- Mg4SnPbP4 in I-42m: PBE formation energy -0.25 eV per atom
- CsCl-type AlCo: PET-MAD-S 1.6 (machine-learned potential) bulk modulus 161 GPa; vs expt.: bulk modulus = 162 GPa
- PtPdSi2 in Pmn21, no. 31: WC density of states within about 0.2 eV of the Fermi level 0.230 states/eV per atom
- luzonite-type InGa3P4 in P-43m: r2SCAN theoretical widest gap near the Fermi level 1.500 eV, theoretical gap between filled and empty levels 1.500 eV
- ordered Mg0.5Zn0.5F2 in P-421m, no. 113, (100) facet, slab thickness = 9.5 Å: LDA (remark: doubtful: it includes the strain energy of another functional's geometry) surface energy 0.86 J/m²
- Ga2BAs3 in P3m1, (11-20) surface, 7.7 Å film: PBE+D3(BJ) ionization energy 4.98 eV
- Mo4GaS8 in F-43m, (001) surface, 4.8 Å film: r2SCAN+D3(BJ)-ATM theoretical band gap 0.24 eV
- PbSiGe2 in P-4m2, no. 115: MS2 theoretical band gap 0.00 eV